Calculated properties

| formula | symmetry | system | functional | remark | result | experiment |
|---|---|---|---|---|---|---|
| AuScS2 | R-3m | - | DFT-HSE06 | - | formation energy -1.38 eV per atom | - |
| Ga₂MoTi₃ | Cmmm, orthorhombic | Hᵢ | DFT-r2SCAN | - | binding energy of one added H atom 0.39 eV; volume that one added H atom takes up 2.4 Å³; change of the cell's net moment with one H atom added 0.00 μB | - |
| Hf₇MnSrO₁₆ | P1, triclinic | - | PBE0 | the magnetic order is undecided | magnetic moment 0.20 μB per atom | - |
| tetragonal lanthanum vanadate | I4₁/amd, tetragonal | Mn_V | the study of a defect (r2SCAN, against HSE06's band edges) | - | defect's formation energy in mid-gap, under the growth that favours it 0.42 eV | - |
| Pb4SnTeS4 | R3m | - | r2SCAN+rVV10 | - | magnetic moment 0.00 μB per atom | - |
| BiSnTe3 | P-31m | (0001) surface | r2SCAN+rVV10 | - | surface energy 0.14 J/m² | - |
| CuDyBaTe₃ | Cmcm, orthorhombic | - | DFT-r2SCAN | - | volume 31.4 Å³ per atom | - |
| Ga₆Ca₅O₁₄(221) surface | Cmc2₁, orthorhombic | - | DFT-r2SCAN | - | surface energy 1.22 J/m² | - |
| Nb8Rh | R-3 | - | DFT-r2SCAN | - | magnetic moment 0.00 μB per atom | - |
| MgCdS2 | P-4m2 | - | DFT-HSE06 | - | theoretical band gap 3.15 eV | - |
| rhombohedral lanthanum gallate | R3̄c, rhombohedral | - | DFT-HSE06 | - | theoretical least direct gap 5.63 eV; density 7.26 g/cm³; energy above competing phases 17 meV/atom | LaGaO3 (Pnma): band gap 4.4 eV; LaGaO3 (perovskite, Pnma): density 7.208 g/cm³ (from unit-cell volume) |
| Mg2InSbN4 | Pc | - | DFT-r2SCAN | - | magnetic moment 0.00 μB per atom | - |
| rock-salt hafnium nitride | - | - | revTPSS | - | volume 11.6 Å³ per atom | volume 11.53 Å³/atom (diffraction) |
| Ni₆LaGe₄ | P6̄m2, hexagonal | compare: mixture | BEEF-vdW against the same mixture relaxed again | - | energy in BEEF-vdW above the mixture of its competing phases 11 meV per atom | - |
| MgGeB₂O₆ | R3̄, rhombohedral | - | r2SCAN+U | - | volume 8.7 Å³ per atom | - |
| AlIr₅Sc₂B₂ | P4/mbm, tetragonal | - | DFT-r2SCAN | - | volume 13.2 Å³ per atom | - |
| Nb₂Ra₂O₇ | Cmcm, orthorhombic | - | DFT-r2SCAN | - | depth of the self-trapped hole's level 1.77 eV; hole self-trapping energy 0.69 eV | - |
| ScAsS(101) surface | P4/nmm, tetragonal | - | DFT-r2SCAN | - | work function 5.20 eV | - |
| AlAuTi₂(111) surface | P4/mmm, tetragonal | - | DFT-r2SCAN | - | surface energy 1.76 J/m² | - |
| ordered Mg₀.₂₅Hg₀.₇₅S(100) surface | P4̄3m, cubic | - | DFT-r2SCAN | on (100), next to Hg and S | barrier to splitting gaseous H2 in r2SCAN 1.277 eV; energy of H2's fragments side by side in r2SCAN 0.11 eV; transition-state energy for splitting H2 in r2SCAN 1.28 eV | - |
| GaLaTe₂(131) surface | Cmcm, orthorhombic | - | r2SCAN+rVV10 | - | work function 3.31 eV | - |
| Mo₁₁Ta₅ | Pm, monoclinic | - | DFT-r2SCAN | - | shear modulus 109 GPa; Young's modulus 285 GPa | - |
| W₁₂In₁₁CoO₄₈ | Cmmm, orthorhombic | - | r2SCAN+U | the magnetic order is undecided | magnetic moment 0.19 μB per atom | - |
| double perovskite barium magnesium tungstate | - | - | r2SCAN+rVV10 | - | density 7.28 g/cm³; energy above competing phases -63 meV/atom; cohesive energy 6.26 eV/atom | - |